Calculated properties

When ruthenium cobalt platinum silicide (RuCo2PtSi8) in #47 is calculated with PBEsol, the formation energy is -0.51 eV/atom. We ran PBEsol on magnesium zinc oxide (Mg3ZnO4) in #221 (remark: doubtful: it includes the strain energy of another functional's geometry) and found that its ΔE (vs. P3m1 phase) is -78.78 meV atom⁻¹. When the Cu-Ag-In-Sn compound CuAgInSn in #156 (biaxial ε∥ = +2%, (10-10) plane) is calculated with LDA, the average DOS within approximately ±0.2 eV of the Fermi level is 0.369 states/eV per atom, the Fermi-surface average of vF is 9.724 10⁵ m/s, the elastic strain energy is 5.537 meV atom⁻¹ and the mean in-plane normal stress in the tension-positive convention is 2.404 GPa. When Ge2HfO8Sn in #65 is calculated with PBEsol, the computed band gap is 1.77 eV. We ran r2SCAN on copper gallium selenide (CuGaSe2) in #141 (remark: doubtful: it includes the strain energy of another functional's geometry) and found that its ΔE (vs. I-42d phase) is 259.7 meV atom⁻¹. We ran PBE+D3(BJ) on Cd2SeSO8 in Amm2 and found that its mh* (harmonic average over directions) is 1.716 m_0. When MnCoPtNi in Pmm2 (+0.5% biaxial strain in the (100) plane) is calculated with TPSS, the net magnetization is 1.55 Bohr magnetons per atom. We ran MACE-MPA-0 (machine-learned potential) on L10 GaTi in #123 and found that its softest optical mode frequency at q = 0 (negative if unstable) is 163.0 cm-1. When a nanosheet of vanadium sulfide (VS2) (uniaxial strain εyy = +0.75%, y in-plane and ⊥ shortest lattice vector) is calculated with LDA, the computed band gap is 0.00 eV. We ran PBEsol on a nanosheet of Bi3Ge2SbTe8 (-3% equibiaxial in-plane strain) and found that its computed direct gap Eg,dir is 1.023 eV. We ran PBEsol on ruthenium cobalt nitride (RuCo3N) in #5 and found that its net magnetization is 0.74 Bohr magnetons per atom. We ran PET-MAD-S 1.6 (machine-learned potential) on yttrium lutetium aluminum nitride (YLuAlN3) in #44 (external pressure of 4 GPa) and found that its cell volume per atom is 11.9 Å^3/atom. In the lab, Li2O (Fm-3m) at ambient pressure shows an optical gap of 6.6 eV (optical absorption). When α-Li2O (external pressure of 3 GPa) is calculated with HSE06@PBE, the computed band gap is 6.75 eV. We ran rev-vdW-DF2 on AlInN2 in Pmma and found that its cell volume per atom is 17.0 Å^3/atom. In the lab, Pd3Sn (Pm-3m) shows a volume of 15.61 Å³/atom (diffraction). We ran BLYP on L12 Pd3Sn in #221 and found that its cell volume per atom is 17.8 Å^3/atom. When tantalum niobium oxide (TaNbO5) in #65 is calculated with r2SCAN (remark: doubtful: it includes the strain energy of another functional's geometry), the formation energy is -2.76 eV/atom. When Fe2O5Sr2 (Ima2) is measured, the volume is 13.57 Å³/atom (diffraction). We ran PBE on brownmillerite Fe2O5Sr2 in #46 (ferromagnetic order) and found that its cell volume per atom is 13.6 Å^3/atom. We ran revTPSS on Pb2BiNbO6 in Pmm2 (on the lattice of Ba2BiNbO6) (remark: doubtful) and found that its mh* (harmonic average over directions) is 1.362 m_0. We ran PBE on SrMnSi2 in I4/mmm (at 8 GPa) and found that its DOS spin polarization near EF is -19.04 % and its max. atomic spin moment ms is 1.949 μB. When cubic double perovskite MgO6Pb2W is calculated with r2SCAN, the computed direct gap Eg,dir is 3.021 eV. We ran PBE+D3(BJ) on Ge5SiP6 in Cm (+2.4% uniaxial strain along [100], other dimensions held) and found that its computed direct gap Eg,dir is 0.542 eV. When gallium aluminum nitride (Ga5AlN6) in #156 is calculated with PBE, the mh* (harmonic average over directions) is 0.485 m_0. When BrCl5Cs2Sn2 in #65 is calculated with PBEsol, the electron band mass is 0.11 m_0. When C2SiTi in #156 (+4.5% uniaxial strain parallel to [1-100]) is calculated with r2SCAN, the elastic strain energy is 21.52 meV atom⁻¹ and the uniaxial stress (tension positive) is 13.01 GPa.